Computed values

MgCdSi2P4 in I-4, -2.4% biaxial strain in the (001) plane
functional: HISS
average volume per atom: 20.4 Å3/atom

ordered In0.5Al0.5P in P3m1, (0001) plane strained biaxially by -1.5%
functional: r2SCAN
average volume per atom: 22.5 Å3/atom

TiAg in Pmma
functional: HISS
remark: doubtful
average volume per atom: 17.6 Å3/atom
expt.: TiAg (P4/mmm): volume 17.17 Å³/atom (diffraction)

Rh3Al5 in P4mm
functional: PBEsol
average volume per atom: 14.6 Å3/atom